Within v2-sregTM, the (11$\bar{2}$0) face of rhombohedral BaSrPdAl in R3m (8.8 Å film) is found to have a WF of 2.79 eV.
Within hybrid DFT (HSE06), the (100) surface of KH2NiPO5 in Pmn21 (8.3 Å film) is found to have a separation of the film's two opposite outermost atomic planes of 7.761 Å and a minimum atomic pair distance r$_{min}$ of 0.971 Å.
Within hybrid DFT (HSE06), the (001) face of orthorhombic BaSiO$_{3}$ in P2$_{1}$2$_{1}$2$_{1}$ (12.4 Å film) is found to have an ionisation energy of 5.92 eV.
Within hybrid DFT (HSE06), a neutral Xe interstitial (Xe$_\text{i}$) in triclinic SrCuBiSe$_{3}$ in P$\bar{1}$ (36-atom cell) is found to have a theoretical largest spacing between adjacent energy levels near the Fermi level of 1.323 eV and a theoretical highest occupied to lowest unoccupied eigenvalue gap of 1.323 eV.
Within hybrid DFT (HSE06), Ge at the In position (GeIn) in tetragonal NaAgIn$_{2}$Te$_{4}$ in I$\bar{4}$2m (1 in 8) (remark: doubtful: it includes the strain energy of another functional's geometry) is found to have a substitution energy of 1.64 eV.
Within DFT (r2SCAN), a neutral N vacancy (next to 1 Ga, 1 Si and 2 Zn) in Zn3Ga2Si3N8 in Cmm2 (32-atom cell, from the pure elements) is found to have an E$_{f}$ of 3.31 eV.
Within GAM, Ni4Cu3Al7 in Amm2 (remark: doubtful: it includes the strain energy of another functional's geometry) is found to have an E$_{f}$ of -0.45 eV atom⁻¹.
rhombohedral RhSb$_{3}$S$_{8}$ in R$\bar{3}$m was studied in rev-vdW-DF2, where its N(E) within ~0.4 eV of E$_{F}$ equals 0.417 states/eV per atom.
Within optB88-vdW, W at the Al position (WAl) in B2 RuAl (1 in 16) (remark: doubtful: it includes the strain energy of another functional's geometry) is found to have a substitution energy of 0.25 eV.
Within GAM, N at the O position (NO) in cubic Ra$_{2}$FeTaO$_{6}$ in Fm$\bar{3}$m (1 in 24) (remark: not the ground state) is found to have a net spin magnetic moment per cell of 19 μ_B and a highest spin moment of any atom of 4.007 μ_B.
Rb at the Ba position (RbBa) in monoclinic BaMgAg$_{2}$In$_{2}$ in C2/m (1 in 4) was studied in SOGGA, where its N(E) within ~0.4 eV of E$_{F}$ equals 0.474 states/eV per atom.
Within DFT (r2SCAN), the (10$\bar{1}$0) face of trigonal Ti$_{3}$Pd$_{4}$In$_{2}$ in P$\bar{3}$m1 (7.7 Å film) is found to have a net spin moment of 0.21 μB/atom.
B at the C position (BC) (site 1 of 4) in triclinic Ge$_{7}$Si$_{5}$C$_{4}$ in P1 (1 in 8) was studied in HISS, where its N(E) within ~0.4 eV of E$_{F}$ equals 0.058 states/eV per atom.
Within hybrid DFT (HSE06), the (100) surface of Rb2UO4 in I4/mmm (6.5 Å film) is found to have a theoretical minimum vertical band gap of 2.198 eV.
Within DFT (PBEsol), orthorhombic Sr$_{2}$Ca$_{2}$Bi$_{2}$S in Fmmm (remark: doubtful) is found to have an electron effective mass of 0.23 m0.
The (110) surface of Ti3Au5 in P4/mmm (7.2 Å film) was studied in DFT (PBEsol), where its N(E) within ~0.2 eV of E$_{F}$ equals 0.951 states/eV per atom, its spin polarisation of the electronic states near the Fermi level equals 12.06 % and its highest spin moment of any atom equals 0.686 μ_B.
A neutral O interstitial in Sc3InAl3N7 in Cm (42-atom cell, from the pure elements) was studied in DFT (r2SCAN), where its E$_{f}$ equals 0.10 eV.
Within B3LYP, C substituting for Ge in MgLa2GeO6 in R-3 (1 in 4) (remark: doubtful: the cell isn't fully relaxed) is found to have a theoretical largest spacing between adjacent energy levels near the Fermi level of 5.800 eV and a theoretical highest occupied to lowest unoccupied eigenvalue gap of 5.800 eV.
S at the O position (SO) (site 4 of 4) in beta-Li$_{3}$TaO$_{4}$ in C2/c (1 in 16) was studied in GW (G₀W₀@PBE), where its theoretical largest spacing between adjacent energy levels near the Fermi level equals 5.041 eV and its theoretical highest occupied to lowest unoccupied eigenvalue gap equals 5.041 eV. Experimentally, undoped Li3TaO4 (C2/c) has a smallest direct gap of 4.85 eV (diffuse reflectance).
Within HSE12, the (010) face of monoclinic KCN in Cc (4.4 Å film) is found to have an ionisation energy of 7.98 eV.
rhombohedral AgIn$_{4}$SbSe$_{8}$ in R3m was studied in DFT (r2SCAN), where its N(E) within ~0.4 eV of E$_{F}$ equals 0.133 states/eV per atom.
The (101) surface of MgIn2Se4 in I-42m (5.2 Å film) was studied in DFT (r2SCAN), where its γ$_{surf}$ equals 0.36 J m⁻².
Sb at the Ge position (SbGe) in monoclinic Zr$_{2}$TiGeO$_{8}$ in P2 (1 in 4) was studied in DD-r2SCANH, where its theoretical largest spacing between adjacent energy levels near the Fermi level equals 3.695 eV, its theoretical highest occupied to lowest unoccupied eigenvalue gap equals 1.559 eV, its net spin magnetic moment per cell equals 1 μ_B and its highest spin moment of any atom equals 0.162 μ_B.
A neutral Pd vacancy defect (VPd) in monoclinic PdCu$_{4}$ in C2/m (30-atom cell) was studied in DFT (r2SCAN), where its N(E) within ~0.4 eV of E$_{F}$ equals 0.304 states/eV per atom.
A neutral As-on-Sb antisite in In6PAs3Sb2 in P-4m2 (24-atom cell) was studied in DFT (r2SCAN), where its mean outward displacement of first-shell atoms from the defect site equals -0.126 Å and its maximum host-atom displacement equals 0.133 Å.
The (110) face of tetragonal VW$_{2}$Si$_{6}$ in I4/mmm (4.5 Å film) was studied in DFT (PBEsol), where its N(E) within ~0.2 eV of E$_{F}$ equals 0.865 states/eV per atom.
A neutral In-on-Te antisite defect (InTe) in trigonal In$_{2}$Te in P$\bar{3}$m1 (54-atom cell) was studied in r2SCAN+SOC, where its N(E) within ~0.4 eV of E$_{F}$ equals 0.289 states/eV per atom.
A neutral Cl vacancy defect (VCl) (site 2 of 2) in rhombohedral Na$_{2}$LiScCl$_{6}$ in R3 (40-atom cell) was studied in DFT (r2SCAN), where its net spin magnetic moment per cell equals 1 μ_B and its highest spin moment of any atom equals 0.423 μ_B.
Within DFT (r2SCAN), the (001) face of orthorhombic Ta$_{5}$W$_{6}$Mo in Immm (6.8 Å film) is found to have a ⟨d$_{NN}$⟩ of 2.735 Å, a separation of the film's two opposite outermost atomic planes of 4.515 Å and a minimum atomic pair distance r$_{min}$ of 2.704 Å.
Within optB88-vdW, Pt at the Ga position (PtGa) in NaCl-type GaTe (1 in 27) (remark: doubtful: it includes the strain energy of another functional's geometry) is found to have a substitution energy of -0.47 eV.
A 2D sheet of monoclinic HgTeSe$_{2}$ in C2/m (1 layer) was studied in evGW0@r2SCAN, where its theoretical band-gap energy equals 3.20 eV.
Ag at the Ir position (AgIr) in monoclinic IrN$_{2}$ in P2$_{1}$/c (1 in 16) was studied in DFT-LDA, where its theoretical highest occupied to lowest unoccupied eigenvalue gap equals 0.000 eV.